First-principles data

| Formula | Symmetry | Case | Theory | Remark | Result | expt. |
|---|---|---|---|---|---|---|
| AuCu₃InSn | P3m1, #156 | - | r2SCAN+SOC | doubtful: it includes the strain energy of another functional's geometry | heat of formation 0.1 eV atom⁻¹ | - |
| ordered Sn₀.₅Ge₂.₅C | Cmm2, #35 | - | PET-OMAD-S (machine-learned potential) | - | G_VRH 45.89 GPa; Young's modulus (Voigt–Reuss–Hill average) 118.6 GPa; Poisson's ratio (Voigt–Reuss–Hill average) 0.292; estimated Vickers hardness (empirical correlation) 6.930 GPa; longitudinal wave velocity of the polycrystalline aggregate 5.165 km/s; transverse sound velocity v_t of the polycrystalline aggregate 2.801 km/s | - |
| ordered Sc₀.₄In₀.₂Al₀.₄N | I4mm, #107 | - | DFT-HSE06 | - | computed direct band gap 1.907 eV | - |
| LiO | P42/mnm | at 10 GPa | MACE-MPA-0+D3(BJ) (machine-learned potential) | - | cell volume per atom 8 A^3/atom | LiO (P63/mmc) at ambient pressure: volume 8.37 Å³/atom (diffraction) |
| AuCu I | - | - | DFT-PBEsol | without LO-TO splitting | highest optical phonon frequency at Γ 204 1/cm | - |
| ordered Rb₀.₅Li₀.₅AgTe | P3̄m1, #164 | - | DFT-r2SCAN | - | heat of formation -0.7 eV atom⁻¹ | - |
| AgAsTe₂Y₂ | I4̄m2, #119 | - | DFT-PBEsol | - | electron effective mass m* 1.16 mₑ | - |
| ordered Ge₀.₂₅Si₀.₇₅ | Cmcm, #63 | -1.5% biaxial strain in the (001) plane | r2SCAN0 | - | computed direct band gap 1.713 eV | - |
| Pd₂Si₄TiV | P4/mmm, #123 | - | LDA (VWN) | - | N(E) within ~0.2 eV of E_F 0.599 states/eV per atom | - |
| CGeSi₂ | P4̄m2, #115 | at 5 GPa | GFN1-xTB (tight binding) | - | N(E) within ~0.2 eV of E_F 0.165 states/eV per atom; mean magnitude of the group velocity on the Fermi surface 3.108 10⁵ m/s | - |
| MgY3N | Pm-3m | - | DFT-r2SCAN | - | lattice constant a 4.880 Å; ρ_calc 4.359 g/cm^3; avg. NN distance r_NN 2.642 Å | - |
| C₃Nb₂Ti₂ | I4/mmm, #139 | - | vdW-DF-cx | - | cell volume per atom 12 A^3/atom | - |
| dimagnesium silicate (Mg₂SiO₄) | P3̄m1, #164 | +3.6% uniaxial strain along [11-20] | optB88-vdW | - | computed bandgap energy 4.8 eV | unstrained Mg2SiO4 (forsterite, Pnma): band gap 8.7 eV (300 K, normal-incidence specular reflectance) |
| AgAsSe | P3̄m1, #164 | - | DFT (LDA) | - | cell volume per atom 25 A^3/atom | - |
| Co₃CuTi₄ | Pmmm, #47 | +1.5% shear strain between [100] and [010] | DFT-r2SCAN | doubtful | lowest optical-branch frequency at the BZ center (negative for an imaginary mode) 61.47 1/cm | - |
| CaLi₂Te₄Th | P2/m, #10 | - | DFT-r2SCAN | - | lattice constant a 7.507 Å; unit-cell edge length b 4.489 Å; lattice constant c 7.675 Å; ρ_calc 5.415 g/cm^3; avg. NN distance r_NN 3.076 Å; β (conventional cell) 109.3 ° | - |